Calculated properties

Cd4HgZnS6 in Cm (at 4 GPa) was studied in PET-MAD-S 1.6 (machine-learned potential), where its volume equals 23.0 Å³/atom. Within LDA, rutile PtO2 in P42/mnm is found to have a density of states within about 0.2 eV of the Fermi level of 0.504 states/eV per atom. TiMoSi2 in Pmn21 (+3% shear strain between [001] and [100]) was studied in PBEsol, where its mean distance to the nearest neighbour equals 2.488 Å, its shortest distance from Ti to its first shell of neighbours equals 2.536 Å and its longest distance from Ti to its first shell of neighbours equals 2.661 Å. TiPO4 in Cmcm (-1% biaxial strain in the (010) plane) was studied in r²SCAN (remark: doubtful), where its density of states within about 0.4 eV of the Fermi level equals 0.203 states/eV per atom. BaSrCa2Sn2 in Pmn21 was studied in PBE (remark: doubtful: it includes the strain energy of another functional's geometry), where its formation energy equals -0.67 eV/atom. Within PBE, In3Ga2BN6 in P3m1 (at 5 GPa) is found to have a lattice constant a of 3.277 Å, a lattice constant c of 16.19 Å, a density of 6.380 g/cm³, a mean distance to the nearest neighbour of 1.911 Å, a shortest distance from B to its first shell of neighbours of 1.479 Å and a longest distance from B to its first shell of neighbours of 1.479 Å. Within PBE+D3(BJ), WSSe in P-6m2 is found to have a calculated band gap of 0.85 eV. As measured, WSSe (P3m1) has an optical gap of 1.84 eV (film, 1 layer, photoluminescence band centre). NaBiSSe in I41md (-0.5% biaxial strain in the (110) plane) was studied in PBE, where its hole mass (harmonic mean over directions) equals 0.144 m_e, its energy relative to the unstrained cell equals 0.324 meV/atom and its mean in-plane stress, positive in tension equals -0.326 GPa.